DFT results

Within PW91, SrLaCoO4 (strontium lanthanum cobalt oxide) (Cmcm) (remark: doubtful) is found to have a ΔHf of -2.55 eV atom⁻¹. ordered Sn0.2Ge0.4Si0.4 (Cm) (under biaxial strain of +1.5% in the (001) plane, other dimensions fixed) was studied in PBEsol, where its strain energy equals 5.230 meV/atom and its average in-plane stress (tensile positive) equals 2.370 GPa. Mg5ZnSSe5 (Pm) was studied in PBE, where its crystallographic density Dx equals 3.310 g/cm³, its mean NN distance equals 2.528 Å, its lattice constant a equals 7.227 Å, its unit cell dimension b equals 4.163 Å, its c-axis length equals 10.23 Å and its cell angle beta (conventional cell) equals 90.12 degrees. MgY2NiAg (Cmmm) (+4.5% biaxial strain in the (100) plane, other dimensions held) was studied in optB88-vdW (remark: doubtful), where its electronic DOS in a window of about ±0.2 eV centered on the Fermi energy equals 0.801 states/eV per atom. CuScNF (P3m1) was studied in WC, where its ΔHf equals -1.58 eV atom⁻¹. Within rev-vdW-DF2, ordered PbS0.5Se0.5 (Amm2) is found to have a volume per atom of 27.4 Å³ per atom. MgCd2ZnSe4 (magnesium cadmium zinc selenide) (I-4) (ε_biax = -2.4% in the (001) plane) was studied in PET-OMat-S (machine-learned potential), where its volume per atom equals 26.9 Å³ per atom. Within PBEsol, Ag2CuAl9 (P4/mmm) (+2.4% biaxial strain in the (001) plane, other dimensions held) is found to have an electronic DOS in a window of about ±0.4 eV centered on the Fermi energy of 0.369 states/eV per atom, a strain energy of 11.79 meV/atom and an average in-plane stress (tensile positive) of 4.449 GPa. Within PBEsol, Cd2Zn2S3Se (P3m1) (+0.5% biaxial strain in the (0001) plane) is found to have a lattice strain perpendicular to the (0001) planes of -0.372 %. Within CHGNet 0.3.0 (machine-learned potential), CoMg5O6 (cobalt magnesium oxide) (P3m1) is found to have a c44 of 35.95 GPa, a Hill-averaged Poisson ratio of 0.356, a longitudinal acoustic velocity (polycrystalline average) of 6.770 km/s, a transverse elastic wave velocity in the polycrystal of 3.201 km/s and a Debye temperature (elastic) of 464.5 K. Within PBEsol+D3, ordered GaSe0.625S0.375 (P3m1) is found to have a calculated minimum vertical band gap of 0.791 eV. aluminum orthoniobate (P-421m) was studied in PBE (remark: doubtful: it includes the strain energy of another functional's geometry), where its ΔHf equals -2.65 eV atom⁻¹. Within revPBE, CsTiBr3 (cesium titanium bromide) (P63/mmc) (uniaxial strain ∥ [1-100]: +3%, transverse dimensions constant) is found to have a calculated band gap of 0.00 eV. AuAgCu2In2 intermetallic (P-6m2) was studied in PBE, where its electronic DOS in a window of about ±0.2 eV centered on the Fermi energy equals 0.234 states/eV per atom. Li6CoMnN4 (lithium cobalt manganese nitride) (I222) was studied in PBEsol (remark: doubtful), where its first-shell Li bond distance (max.) equals 2.446 Å. Within PBE, Fe2Pt3Co3 intermetallic (Cmmm) (P = 20 GPa) is found to have a magnetic moment of 1.41 Bohr magnetons per atom. Within PET-OMat-S (machine-learned potential), Fe2Pd intermetallic (P-3m1) is found to have a volume per atom of 13.3 Å³ per atom. Within PET-MAD-S 1.6 (machine-learned potential), HfNbCN (P4/mmm) is found to have a volume per atom of 11.5 Å³ per atom. Experimentally, Al (Fm-3m) has a Poisson's ratio of 0.34. Experimentally, Al (phase not stated) has a longitudinal speed of sound of 6.42 km/s (rolled, isotropic) and a transverse speed of sound of 3.04 km/s (298 K, orientation average). hexagonal close-packed aluminium was studied in PBE, where its c13 equals 53.95 GPa, its c33 equals 114.3 GPa, its c44 equals 12.49 GPa, its Hill-averaged Poisson ratio equals 0.374, its longitudinal acoustic velocity (polycrystalline average) equals 6.172 km/s and its transverse elastic wave velocity in the polycrystal equals 2.765 km/s. Within PBEsol, ordered Ge0.5Si0.5O2 (P21) (ε_biax = +2% in the (001) plane) is found to have an electron effective mass m* of 0.55 m₀. Zn3SiTe (Pmmm) was studied in MACE-MPA-0 (machine-learned potential) (remark: doubtful: it relaxed to a cell whose proportions differ from the given one's by over 8%), where its minimum optical phonon frequency ω_min at the Γ point (imaginary modes negative) equals -112.2 cm⁻¹. Ba2TiRuO6 (barium titanium ruthenium oxide) (P4/mmm) was studied in r²SCAN+rVV10 (remark: doubtful), where its magnetic moment equals 0.20 Bohr magnetons per atom. Within rVV10, LaPd2P2 (lanthanum palladium phosphide) (I4/mmm) is found to have an electronic DOS in a window of about ±0.2 eV centered on the Fermi energy of 0.320 states/eV per atom. Within PET-OMat-S (machine-learned potential), Cs4HfSnCl12 (cesium hafnium tin chloride) (R-3m) (under biaxial strain of +3% in the (10-10) plane, other dimensions fixed) is found to have a strain energy of 3.415 meV/atom and an average in-plane stress (tensile positive) of 0.483 GPa. As measured, Ba3N (P63/mcm) has a band gap of 0 eV (metallic, no gap). Within PBEsol, Ba3N (P63/mcm) is found to have a calculated band gap of 0.00 eV. BaSrV2O6 (barium strontium vanadium oxide) (Fm-3m) was studied in PBEsol, where its volume per atom equals 11.6 Å³ per atom. CoPd2Pt intermetallic (Cm) (at the lattice parameters of CoPd2Ni) was studied in revPBE, where its magnetic moment equals 0.72 Bohr magnetons per atom. PdWSe4 (palladium tungsten selenide) (P2/m) was studied in r²SCAN+rVV10 (remark: doubtful: it includes the strain energy of another functional's geometry), where its ΔHf equals -0.24 eV atom⁻¹. cubic LaAlO3 (Pm-3m) (-1% biaxial strain in the (111) plane) was studied in PBE+D4, where its electron effective mass m* equals 0.55 m₀. rock-salt yttrium monobismuthide was studied in PBE, where its bulk modulus K equals 55 GPa. Within LDA (VWN), BaAlSiH (P3m1) (ε_biax = +1% in the (0001) plane) is found to have an electron effective mass m* of 0.27 m₀. Experimentally, SiC (24-layer polytype, R3m) has a volume of 10.37 Å³/atom (diffraction). carborundum (Cm) was studied in RPBE+D3, where its volume per atom equals 10.6 Å³ per atom.